Crystal & Space group & Method & Result & observed \\
\hline
orthorhombic LaFeO3 & Pnma & LAK & lattice constant a 5.631 Å; lattice constant b 7.936 Å; lattice constant c 5.593 Å & a = 3.92 Å (perovskite, on the paper's own axes) \\
sodium magnesium trifluoride (NaMgF$_{3}$) & Pnma, No. 62 & GGA-PBEsol & lattice constant a 5.506 Å; lattice constant b 7.667 Å; lattice constant c 5.355 Å & a = 5.487, b = 7.666, c = 5.361 Å (diffraction, on the paper's own axes) \\
c-trihafnium tetranitride & - & revPBE+D3 & lattice constant a 6.667 Å & a = 6.702 Å (powder) \\
alpha-calcium metal & - & r2SCAN+D4 & lattice constant a 5.547 Å & a = 5.582 Å (α cF4) \\
Sr$_{2}$V$_{3}$O$_{18}$Se$_{5}$ & Pnma, No. 62 & PBE+U & lattice constant a 17.262 Å; lattice constant b 10.805 Å; lattice constant c 9.214 Å & a = 16.921, b = 10.644, c = 9.059 Å (293 K, diffraction, on the paper's own axes) \\
SnCu$_{2}$Tl$_{2}$S$_{4}$ & Ibam, No. 72 & HSE06+D3 & lattice constant a 5.280 Å; lattice constant b 11.132 Å; lattice constant c 13.290 Å & a = 5.379, b = 11.268, c = 13.413 Å (175 K, diffraction, on the paper's own axes) \\
beta-cadmium diphosphide & P4$_{3}$2$_{1}$2, No. 96 & B3LYP & lattice constant a 5.410 Å; lattice constant c 20.119 Å & a = 5.29, c = 19.74 Å (tetragonal, ZnP2 type) \\
Co2Al5 & P63/mmc & optB86b-vdW & lattice constant a 7.645 Å; lattice constant c 7.556 Å & a = 7.656, c = 7.593 Å \\
monoclinic zinc diarsenide & - & BEEF-vdW & lattice constant a 9.462 Å; lattice constant b 7.846 Å; lattice constant c 8.201 Å; cell angle β 102.52 degrees & a = 9.287, b = 7.691, c = 8.01 Å (X-ray diffraction, on the paper's own axes) \\
Ir$_{2}$EuSi$_{2}$ & I4/mmm, No. 139 & HSE & lattice constant a 4.094 Å; lattice constant c 10.275 Å & a = 4.066, c = 10.022 Å (10 K, synchrotron powder diffraction) \\
vacancy-ordered double perovskite cesium hexaiodostannate(IV) & - & revPBE+D3 & lattice constant a 11.697 Å & a = 11.642 Å (cubic K2PtCl6 type, 300 K, powder XRD) \\
alpha-vanadium hemicarbide & - & r2SCAN+rVV10 & lattice constant a 4.502 Å; lattice constant b 5.729 Å; lattice constant c 4.993 Å & a = 4.567, b = 5.744, c = 5.026 Å (diffraction, on the paper's own axes) \\
fluorite-type mercury(II) fluoride & - & DFT-LDA & lattice constant a 5.453 Å & a = 5.54 Å (fluorite type) \\
HoAu3 & Pmmn & AM05 & lattice constant a 4.948 Å; lattice constant b 6.002 Å; lattice constant c 5.074 Å & a = 4.966, b = 6.06, c = 5.086 Å (diffraction, on the paper's own axes) \\
In$_{3}$Tm & Pm$\bar{3}$m, No. 221 & r2SCAN+rVV10 & lattice constant a 4.546 Å & a = 4.561 Å (ordered Cu3Au type) \\
NiLuC$_{2}$ & Amm2, No. 38 & MS2 & lattice constant a 3.447 Å; lattice constant b 4.417 Å; lattice constant c 5.973 Å & a = 3.451, b = 4.479, c = 5.986 Å (single crystal, 298 K, single-crystal XRD, on the paper's own axes) \\
tetragonal lanthanum oxide chloride & P4/nmm, No. 129 & BLYP & lattice constant a 4.190 Å; lattice constant c 7.148 Å & a = 4.113, c = 6.871 Å (PbFCl type, X-ray diffraction) \\
C15b Ni$_{5}$Zr & - & r2SCANh & lattice constant a 6.651 Å & a = 6.708 Å (powder, X-ray diffraction) \\
cadmium tetraphosphide (CdP$_{4}$) & P2$_{1}$/c, No. 14 & GGA-PBEsol & lattice constant a 5.224 Å; lattice constant b 5.119 Å; lattice constant c 7.601 Å & a = 5.27, b = 5.19, c = 7.66 Å (X-ray diffraction, on the paper's own axes) \\
α-ThSi2-type LaSi2 & I41/amd & HSEsol & lattice constant a 4.362 Å; lattice constant c 13.415 Å & a = 4.322, c = 13.86 Å (α-ThSi2 type) \\
tolbachite (CuCl2) & C2/m & r²SCAN & lattice constant a 6.972 Å; lattice constant b 3.295 Å; lattice constant c 6.844 Å; cell angle β 119.22 degrees & a = 6.897, b = 3.296, c = 6.816 Å (monoclinic layered, 293 K, x-ray powder diffraction, on the paper's own axes) \\
alpha-Ta5Si3 & I4/mcm & HSEsol & lattice constant a 6.477 Å; lattice constant c 11.815 Å & a = 9.88, c = 5.06 Å (β, W5Si3 type) \\
Ir2S3 & Pbcn & optB86b-vdW & lattice constant a 8.498 Å; lattice constant b 6.040 Å; lattice constant c 6.173 Å & - \\
o-silicon monophosphide & - & rev-vdW-DF2 & lattice constant a 3.528 Å; lattice constant b 20.588 Å; lattice constant c 13.571 Å & a = 3.526, b = 20.563, c = 13.666 Å (single crystal, 293 K, single-crystal X-ray diffraction, on the paper's own axes) \\
CsSmGeSe4 & P212121 & GGA-PBEsol & lattice constant a 6.709 Å; lattice constant b 7.028 Å; lattice constant c 18.279 Å & a = 6.707, b = 7.067, c = 18.334 Å (298 K, diffraction, on the paper's own axes) \\
zincospiroffite (Zn$_{2}$Te$_{3}$O$_{8}$) & - & HSE06+D3 & lattice constant a 12.550 Å; lattice constant b 5.139 Å; lattice constant c 11.658 Å; cell angle β 99.43 degrees & a = 12.681, b = 5.2, c = 11.786 Å (single crystal, single-crystal X-ray diffraction, on the paper's own axes) \\
α-dysprosium sesquisulfide & - & r²SCAN & lattice constant a 7.303 Å; lattice constant b 3.876 Å; lattice constant c 15.158 Å & a = 7.284, b = 3.881, c = 15.143 Å (diffraction, on the paper's own axes) \\
Heusler InMnNi$_{2}$ & - & r2SCAN0 & lattice constant a 6.093 Å & a = 6.071 Å (L2_1, X-ray diffraction) \\
2MC-Sb$_{5}$O$_{7}$I & - & r²SCAN & lattice constant a 6.866 Å; lattice constant b 12.939 Å; lattice constant c 13.671 Å; cell angle β 121.11 degrees & - \\
rhombohedral tetraboron carbide & R$\bar{3}$m, No. 166 & vdW-DF2 & lattice constant a 5.681 Å; lattice constant c 12.166 Å & a = 5.6, c = 12.12 Å \\
Tb$_{2}$Ba$_{3}$P$_{4}$S$_{16}$ & Pbcn, No. 60 & vdW-DF2 & lattice constant a 19.736 Å; lattice constant b 10.563 Å; lattice constant c 13.012 Å & a = 19.113, b = 10.261, c = 12.616 Å (293 K, diffraction, on the paper's own axes) \\
alpha-BeH2 & Ibam & r2SCAN0 & lattice constant a 4.098 Å; lattice constant b 8.938 Å; lattice constant c 7.624 Å & a = 4.16, b = 9.082, c = 7.707 Å (diffraction, on the paper's own axes) \\